Calculated properties

YRe2SiC [Cmcm], at 2 GPa by MACE-MPA-0 (machine-learned potential) -> volume 15.5 Å³/atom
rhombohedral GeS<sub>4</sub>Sb<sub>2</sub> [R3m, No. 160], -1% uniaxial strain along [0001] by LAK -> hole mass (harmonic mean over directions) 0.554 m_e
cubic CoCs<sub>3</sub>F<sub>6</sub> [Fm-3m, No. 225] by WC (remark: not the ground state) -> largest spin moment on one atom 3.112 μB
WZrS4 [P1] by DFT-PBE -> energy relative to the I-4 order -60.59 meV/atom
Na2NbOsO6 [R-3] by MACE-MPA-0 (machine-learned potential) -> shear modulus (Hill average) 51.88 GPa, Young's modulus (Hill average) 138.1 GPa, elastic constant C11 224.9 GPa, elastic constant C12 89.66 GPa, elastic constant C13 101.5 GPa, elastic constant C33 189.4 GPa
orthorhombic GeSi [Pmna, No. 53] by GW (G0W0@PBE) -> calculated band gap 0.89 eV; vs expt.: Si0.5Ge0.5 (alloy, amorphous): optical gap 1.43 eV (film, hydrogenated a-Si,Ge:H, about 50 at.% Ge, magnetron sputtered, Tauc plot)
cubic Co [Fm-3m, No. 225] by DFT (LDA) -> density of states at the Fermi level 1.140 states/eV per atom, mean Fermi velocity 3.868 10⁵ m/s, spin polarisation near the Fermi level -73.56 %, shear modulus (Hill average) 128.2 GPa, Young's modulus (Hill average) 330.8 GPa, elastic constant C11 364.1 GPa; vs expt.: Young's modulus 199.7 GPa (β (fcc), 298 K), C11 225 GPa (298 K); Co (P63/mmc): shear modulus 80 GPa (298 K)
Heusler Cu<sub>2</sub>InSc by DFT-PBE -> density 7.171 g/cm³, mean distance to the nearest neighbour 2.784 Å, lattice constant a 6.429 Å, mean distance from the Cu site to its 8 nearest neighbours 2.784 Å; vs expt.: a = 6.362 Å (diffraction)
rhombohedral Al<sub>2</sub>AsP [R3m, No. 160] by PET-OMat-S (machine-learned potential) -> shear modulus (Hill average) 42.65 GPa, Young's modulus (Hill average) 107.3 GPa, elastic constant C11 138.2 GPa, elastic constant C12 45.31 GPa, elastic constant C13 37.16 GPa, elastic constant C33 147.5 GPa
CrN [P-6m2], -1.2% biaxial strain in the (11-20) plane by DFT-PBE -> volume 7.9 Å³/atom; vs expt.: unstrained CrN (Fm-3m): volume 8.92 Å³/atom (diffraction)
CsScNb2O7 [P4/mmm] by DFT-PBE -> calculated smallest direct gap 1.458 eV
trigonal As<sub>6</sub>Ga<sub>5</sub>In [P3m1, No. 156] by GFN1-xTB (tight binding) -> elastic constant C44 20.69 GPa, Poisson's ratio (Hill average) 0.329, Vickers hardness (empirical estimate) 3.377 GPa, longitudinal speed of sound in a polycrystal 4.108 km/s, transverse speed of sound in a polycrystal 2.072 km/s, elastic Debye temperature 238.9 K